We ran r2SCAN, at 300 K with vibrations on tetragonal RbTaMoO₆ [P4₁] and found that its V(300 K) from r2SCAN with phonon contributions is 15.76 Å^3/atom.
When tetragonal LaRhSi₃ [I4mm] is calculated with r2SCAN, at 300 K with vibrations, the V(300 K) from r2SCAN with phonon contributions is 18.20 Å^3/atom.
When tetragonal Ho₂CrO₆ [I4₁/acd] is calculated with r2SCAN, at 300 K with vibrations, the V(300 K) from r2SCAN with phonon contributions is 12.45 Å^3/atom.
Experiment gives BaSiF6 (R-3m) a volume of 13.08 Å³/atom (diffraction). When rhombohedral BaSiF₆ [R3̄m] is calculated with r2SCAN, at 300 K with vibrations, the V(300 K) from r2SCAN with phonon contributions is 13.33 Å^3/atom.
We ran r2SCAN, at 300 K with vibrations on cubic Sc₂Cr₃O₁₂ [Ia3̄d] and found that its V(300 K) from r2SCAN with phonon contributions is 14.97 Å^3/atom.
When orthorhombic Cu₂Si₃P₅ [Imm2] is calculated with r2SCAN, at 300 K with vibrations, the V(300 K) from r2SCAN with phonon contributions is 17.88 Å^3/atom.
When hexagonal MgNi₃B₂ [P6₂22] is calculated with r2SCAN, at 300 K with vibrations, the V(300 K) from r2SCAN with phonon contributions is 9.94 Å^3/atom.
We ran r2SCAN, at 300 K with vibrations on orthorhombic HfMoAl [Cmcm] and found that its V(300 K) from r2SCAN with phonon contributions is 17.67 Å^3/atom.